Computed values

1. L12 NbCo3, [001] axis strained by +1.6%, remaining dimensions unchanged: WC computed band gap 0.00 eV
2. VS (No. 109), lattice fixed to that of NbS: HSE12s computed band gap 0.00 eV
3. Mn4Rh4Ir3RuSi4 (No. 215): HSE06 hybrid DFT computed band gap 0.00 eV
4. TaNb3B4 (No. 221), -1.6% [110] uniaxial strain: r²SCAN+D3(BJ) computed band gap 0.00 eV
5. AgRu7 (Fm-3m): DFT-LDA computed band gap 0.00 eV
6. Cs2HgSe2 (No. 12), biaxially strained by -1.2% in the (001) plane: HSEsol computed band gap 2.40 eV [measured: Cs2HgSe2 (Pbam): optical gap 3.0 eV (at an unstated temperature, by diffuse reflectance, on a powder)]
7. RbH2I (No. 59): HSE06+D3(BJ) computed band gap 5.47 eV
8. WFe2Ni (No. 123), biaxially strained by -0.8% in the (001) plane: DFT-LDA computed band gap 0.00 eV